First-principles data

Lu2S in P-3m1 / PBEsol with the coupling to phonons / Sommerfeld coefficient 8.16 mJ/(mol K²)
NiCuSb in P63/mmc / DFT-r2SCAN / mean atomic volume 15 A^3/atom
ScBO3 in C2/c / DFT-HSE06 / calculated Eg 6.2 eV
CaB2N2H10 in C2 / r²SCAN+rVV10 / formation energy -0.5 eV per atom
Zr5RuSb2 in I4/mcm / r²SCAN+rVV10 / current spin polarization P (majority minus minority) 0.0 % / root mean square Fermi velocity 2.31 10⁵ m/s / minimum plasma energy ħω_p over all directions 2.30 eV / resistivity × mean free path (ρλ) 20.8 10⁻¹⁶ Ω m² / best-axis ρλ product 16.3 10⁻¹⁶ Ω m² / resistivity–mean free path product along the least favorable axis 24.1 10⁻¹⁶ Ω m²
HgSO4 in Pmn21 / DFT-HSE06 (remark: without LO-TO splitting) / highest optical phonon frequency at Γ 1165 1/cm
Au2S in Pbcm / r²SCAN+rVV10 / formation energy 0.0 eV per atom
Os2AlSi in Fm-3m / time-dependent LDA / position of the main maximum of −Im(1/ε) in TD-DFT 24.5 eV
LiBaAs in P63/mmc / r²SCAN+rVV10 / mean atomic volume 27 A^3/atom
marcasite-type RuSb2 in Pnnm / DFT-HSE06 / calculated Eg 0.5 eV; vs experiment: band gap = 0.29 eV (orthorhombic marcasite-type, single crystal, electrical resistivity)
CaHf(BO3)2 in R-3 / DFT-r2SCAN (remark: without LO-TO splitting) / highest optical phonon frequency at Γ 1248 1/cm
HgW2S4 in P-6m2 / r²SCAN+rVV10 / electron density-of-states effective mass 1.02 m0 / electron effective mass in the lightest direction 0.64 m0 / m*e along the heaviest axis 0.67 m0 / energy separation to the next conduction band at the CBM 0.19 eV / hole density-of-states effective mass 0.76 m0 / hole effective mass in the lightest direction 0.49 m0
chalcopyrite ZnSnP2 in I-42d / DFT-HSE06 / formation energy -0.3 eV per atom; vs experiment: formation enthalpy = -86.6 kJ/mol
HfS3 in P21/m / r²SCAN+D3 / formation energy -1.4 eV per atom
KNaB2O4 in R3 / DFT-r2SCAN / mass per unit volume 2.44 g/cm³ / energy above the convex hull of competing phases 27 meV per atom / cohesive energy per atom 5.61 eV per atom
ABW-type LiZnAsO4·H2O / DFT-HSE06 / calculated minimum vertical gap between the valence and conduction bands 5.46 eV